Formula  Symmetry  Case  Method  Remark  Result  lab value
Cd$_3$BeS$_3$Se  R3m  -  PBEsol  -  modulus of rigidity (Hill average) 22.99 GPa; isotropic Young's modulus in the Voigt–Reuss–Hill (VRH) scheme 61.77 GPa; elastic stiffness coefficient c$_{11}$ 100.4 GPa; elastic stiffness coefficient c$_{12}$ 48.77 GPa; elastic stiffness coefficient c$_{13}$ 45.92 GPa  -
Ta$_2$Nb$_5$P$_7$  C2/m  -  PBEsol  -  calculated density 7.782 g cm⁻³; mean nearest-neighbour (NN) spacing 2.477 Å; lattice parameter along the a axis 11.73 Å; lattice parameter b 3.430 Å; cell length c 11.18 Å; cell angle beta (conventional cell) 98.19 deg  -
Mg$_2$SnCdO$_4$  P4/mmm  -  AM05  -  theoretical bandgap 0.00 eV  -
BaPbTi$_2$O$_6$  P4/mmm  -  TASK  doubtful  electron effective mass 0.73 mₑ  -
ordered Cd$_{0.5}$Hg$_{0.5}$Se  P$\bar{4}$m2  -  MACE-MPA-0 (machine-learned potential)  -  elastic stiffness coefficient c$_{44}$ 19.55 GPa; isotropic Poisson ratio (VRH) 0.351; speed of sound (longitudinal, polycrystalline) 2.963 km s⁻¹; polycrystalline transverse sound velocity 1.421 km s⁻¹; elastic Debye temperature θ$_D$ 151.9 K  -
ordered AlIn$_{0.5}$Ga$_{0.5}$O$_3$  R3  +2% biaxial strain in the (0001) plane  PBE  -  lattice parameter along the a axis 5.171 Å; cell length c 13.33 Å; calculated density 5.400 g cm⁻³; mean nearest-neighbour (NN) spacing 1.949 Å; min. Al–1NN distance 1.910 Å; maximum first-shell bond length around aluminum 2.035 Å  -
Mg$_2$TiSiO$_6$  R3  +2.4% uniaxial strain along [11-20]  PBEsol  -  cell length c 13.02 Å; calculated density 3.897 g cm⁻³; mean nearest-neighbour (NN) spacing 1.856 Å; min. Si–1NN distance 1.751 Å; maximum first-shell bond length around silicon 1.918 Å; mean ε$_{trans}$ -0.599 %  -
Mn$_2$IrCo  C2/m  at 7.5 GPa  r2SCAN  not the ground state  density of electronic states g(E) within roughly 0.2 eV on either side of the Fermi level 1.134 states/eV per atom; Fermi-surface average of v$_F$ 3.005 10⁵ m/s; spin polarization ratio near the Fermi energy 8.28 %; largest local magnetic moment (spin contribution) 1.823 μ_B  -
W12Pt2AgAl  P2/m  -  EAM (force field)  -  volume per atom 16.7 Å^3/atom  -
titanium orthosilicate (TiSiO$_4$)  F$\bar{4}$3m  -  PBE  -  compression modulus 112 GPa  -
bismuth oxyselenide (Bi$_2$O$_2$Se)  I4/mmm  -0.8% biaxial strain in the (001) plane  PBEsol  without LO-TO splitting  maximum zone-center phonon frequency (no LO-TO splitting) 444 1/cm  -
Al4NP3  R3m  -  PBE  -  compression modulus 93 GPa  -
yttrium nickel borocarbide (YNi$_2$B$_2$C)  I4/mmm  at 9 GPa  PBE  -  change in cell volume -4.388 %  -
C  Fd-3m  -0.5% uniaxial strain along [110]  GW (G₀W₀@PBE)  -  theoretical bandgap 5.36 eV  unstrained C (diamond, Fd-3m): band gap = 5.5 eV (300 K)
ordered SnSSe$_{0.75}$Te$_{0.25}$  P3m1  +1% uniaxial strain along [11-20]  PBE+D3(BJ)  -  mean ε$_{trans}$ -0.312 %  -
ordered W$_{0.5}$Mo$_{0.5}$N  Cc  +1% biaxial strain in the (010) plane  PBEsol  -  theoretical bandgap 0.00 eV  -
TiTaSiGe  Pmmn  -1.2% biaxial strain in the (100) plane  revPBE  -  theoretical bandgap 0.00 eV  -
GaAlP2  Pmn21  -  r2SCAN  doubtful  electron effective mass 0.35 mₑ  -
ordered Ga$_{0.25}$Al$_{0.75}$Sb  Amm2  -  r2SCAN  -  theoretical lowest direct bandgap 0.813 eV  -
MoReS$_3$Se  P3m1  -  PBE+D3(BJ)  -  volume per atom 17.6 Å^3/atom  -
Zn$_3$InAlO$_6$  R3m  -2% biaxial strain in the (0001) plane  PET-OMat-S (machine-learned potential)  -  ΔE vs. the undeformed cell 7.674 meV per atom; mean in-plane normal stress in the tension-positive convention -5.316 GPa  -
KYCuO3  Imm2  -  revPBE  -  density of electronic states g(E) within roughly 0.2 eV on either side of the Fermi level 0.158 states/eV per atom  -
ordered Hf$_{0.8}$Zr$_{0.2}$Se$_2$  -  2D form  PBEsol  -  theoretical lowest direct bandgap 0.404 eV  -
ZrPtS$_2$Se$_2$  -  2D form, +4.5% uniaxial strain along a shortest lattice vector  GFN1-xTB (tight binding)  -  hole effective mass (harmonic mean over directions) 1.383 mₑ; ΔE vs. the undeformed cell 11.80 meV per atom; in-plane uniaxial stress (+ tensile, − compressive) 2.230 N/m  -
InGaNSb  Cm  on the lattice of InAlNSb  optB86b-vdW  -  theoretical bandgap 0.00 eV  -
diamond-cubic germanium  -  -  Tersoff (force field)  -  volume per atom 22.6 Å^3/atom  volume = 22.64 Å³/atom (298 K, diffraction)
TiMo$_3$N$_4$  P$\bar{6}$m2  +1.5% biaxial strain in the (0001) plane  PBE  -  volume per atom 10.2 Å^3/atom  -
Ta$_2$W$_2$CN$_3$  Imm2  -  PBEsol  -  density of electronic states g(E) within roughly 0.2 eV on either side of the Fermi level 0.261 states/eV per atom  -
bismuth scandate (BiScO$_3$)  P4mm  at 12 GPa  MACE-MPA-0 (machine-learned potential)  without LO-TO splitting  maximum zone-center phonon frequency (no LO-TO splitting) 660 1/cm  -
MoNbN2  I41/amd  -  LDA  -  theoretical bandgap 0.00 eV  -
ordered YScAl$_{0.5}$In$_{0.5}$N$_3$  P2/m  -4.5% biaxial strain in the (001) plane  B3LYP  -  theoretical lowest direct bandgap 2.189 eV  -
4H-SiC  P63mc  +2% biaxial strain in the (11-20) plane  WC  -  electron effective mass 0.35 mₑ  unstrained SiC (4H, P63mc): electron mass = 0.36 m_e (conductivity)